With DFT (PBE), we obtain for AgPd₃H (Pm3̄m, No. 221) a magnetic moment of 0.00 μB/atom. With r2SCAN meta-GGA, we obtain for Pb₅Sr₃TeBr₁₄ (Imm2, No. 44) a formation energy of -1.51 eV/atom. Calculations on Pd₄Ca₂P₃ (I4̄m2, No. 119) with r2SCAN meta-GGA yield a formation energy of -0.98 eV/atom. Calculations on K3P4F3 (P2/m) with r²SCAN with spin-orbit coupling yield an inversion energy by r2SCAN (negative if inverted) of 1.22 eV. With r²SCAN+rVV10, we obtain for IrBa (P6₃/mmc, No. 194) a density of 9.20 g/cm³, a cohesive energy of 5.18 eV/atom and a states at Fermi level of 0.42 per eV per atom. Calculations on Y₂O₃ (R3̄c, No. 167) with r2SCAN meta-GGA yield a magnetic moment of 0.00 μB/atom. Experimentally, Be2Mn (P63/mmc) has a density of 4.494 g/cm³ (X-ray density). Calculations on Be₂Mn (Fd3̄m, No. 227) with r2SCAN meta-GGA yield a density of 4.32 g/cm³, a cohesive energy of 3.85 eV/atom and a states at Fermi level of 0.191 per eV per atom. Calculations on Li7NbO4F4 (Fmm2) with r2SCAN meta-GGA yield a formation energy of -2.87 eV/atom. With DFT (PBEsol), we obtain for OsCs₂O₅ (Pnma, No. 62) a magnetic moment of 0.00 μB/atom. Calculations on ZnMgNF (Imma, No. 74) with HSE06 hybrid DFT yield a volume of 11.0 Å³/atom. With r²SCAN+rVV10, we obtain for Ga₂SrI₄ (Cmcm, No. 63) a magnetic moment of 0.00 μB/atom. With r2SCAN meta-GGA, we obtain for MgK₂F₄ (Fd3̄m, No. 227) a magnetic moment of 0.00 μB/atom. With r2SCAN meta-GGA, we obtain for SrCN₂ (I4/mcm, No. 140) a static dielectric constant of 10.5. In experiments on TaBiO4 (Pnna), the volume is 13.72 Å³/atom (diffraction). Calculations on TaBiO₄ (C2/c, No. 15) with r²SCAN+D3 yield a volume of 13.8 Å³/atom. Calculations on SnPd₂Mg₂ (R3̄m, No. 166) (wavelength: 633, thickness: 10) with PBEsol, from the optical spectrum yield a plasma energy of the free electrons of 6.64 eV. With r²SCAN+rVV10, we obtain for AlB₅P₆O₂₄ (P4̄, No. 81) a density of 2.23 g/cm³, an energy above competing phases of 48 meV/atom and a cohesive energy of 6.00 eV/atom. Measurements on HfK2F6 (monoclinic, C2/c) find a refractive index of 1.449 (single crystal, least principal value). Calculations on HfK₂F₆ (P3̄, No. 147) with r²SCAN, of the electrons alone, at long wavelengths yield a birefringence of 0.016 and a refractive index of 1.456. With DFT (PBEsol), we obtain for TaNb6Bi (Pm-3) a logarithmic mean energy of the phonons that couple of 17.9 meV, a London penetration depth without defects of 108 nm, a coherence length without defects of 2357 nm and a product of λ and the phonons' mean square energy of 147 meV². Calculations on PbCs₂Se₂ (Pm, No. 6) with r2SCAN meta-GGA yield a calculated least direct gap of 1.36 eV. Measurements on InSe (γ, R3m) find a band gap of 1.29 eV. With HSE06 hybrid DFT, we obtain for InSe (C2/m, No. 12) a calculated band gap of 1.39 eV. With r²SCAN+U, we obtain for HgNiF6 (R-3) a density of 6.16 g/cm³ and an energy above competing phases of -43 meV/atom. With r2SCAN meta-GGA, we obtain for Cs3SbO3 (P213) a density of 4.84 g/cm³, an energy above competing phases of -102 meV/atom and a cohesive energy of 3.52 eV/atom. With DFT (PBE), we obtain for anti-CdI2-type Ti₂O (compare: structure) a volume in PBE of 12.31 Å³ per atom and a formation energy in PBE of -1.800 eV per atom. In experiments on Nb2O5 (α), the electron mass is 4 m_e (oxygen-deficient, n-type, Seebeck effect). With r2SCAN meta-GGA, we obtain for Nb₂O₅ (C2, No. 5) an electron effective mass of 1.21 m_e.